| compound | space group | method | shear modulus [GPa] | Young's modulus [GPa] | lateral contraction ratio ν | ρ [g/cm³] | bulk modulus under hydrostatic loading [GPa] | universal anisotropy index A^U | experiment |
|---|---|---|---|---|---|---|---|---|---|
| copper disulfide | Pnnm | r2SCAN | 34.8 | 92.0 | 0.32 | 4.32 | 85.7 | 0.74 | CuS2 (Pa-3): bulk modulus 99 GPa (powder, synchrotron X-ray diffraction in a diamond anvil cell to 29.6 GPa); CuS2 (pyrite type, Pa-3): density 4.24 g/cm³ |
| AlGa5In | P4/mmm | r2SCAN | 10.0 | 28.3 | 0.41 | 5.95 | 52.8 | 0.85 | - |
| C10H4F2 | P21/c | r2SCAN+rVV10 | 6.0 | 15.5 | 0.29 | 1.57 | 12.0 | 0.98 | - |
| PtTa2Ti | Ama2 | r2SCAN | 117 | 299 | 0.27 | 15 | 221 | 0.37 | - |
| Nb2Cs3I9 | P6_3/mmc | r2SCAN+rVV10 | 7.9 | 20.1 | 0.27 | 5.03 | 14.6 | 0.24 | - |
| In2PtPd3Te6 | P-3m1 | r2SCAN+rVV10 | 24.1 | 62.6 | 0.30 | 8.45 | 49.1 | 1.7 | - |
| RuCrAs | P-62m | r2SCAN | 85.3 | 220 | 0.29 | 8.57 | 175 | 0.05 | - |
| Ca2Pd4Ge3As | P-4m2 | r2SCAN | 17.3 | 48.9 | 0.42 | 6.98 | 95.9 | 0.36 | - |
| In2MgY | P4/mmm | r2SCAN | 44.5 | 107 | 0.20 | 5.94 | 59.0 | 0.09 | - |
| CuNiSc2 | P4/mmm | r2SCAN | 43.2 | 114 | 0.32 | 5.42 | 105 | 0.03 | - |
| Al2PtLaGe | I4mm | r2SCAN | 58.7 | 148 | 0.26 | 7.64 | 101 | 0.03 | - |
| GeTe2F12 | Pnnm | r2SCAN | 5.5 | 15.2 | 0.38 | 3.77 | 14.3 | 5.1 | - |
| H-type lanthanum disilicate | - | r2SCAN | 45.6 | 117 | 0.28 | 5.09 | 80.3 | 1.4 | La2Si2O7 (monoclinic, P21/c): density 4.85 g/cm³ |
| ZnPd2Sc3 | P4/mmm | r2SCAN | 44.2 | 116 | 0.32 | 6.34 | 106 | 0.09 | - |
| LiMg2Ga | Fm-3m | r2SCAN | 30.5 | 74.7 | 0.22 | 2.87 | 45.3 | 1.2 | - |
| CuThAsO | P4/nmm | r2SCAN | 69.0 | 177 | 0.28 | 9.66 | 131 | 0.31 | - |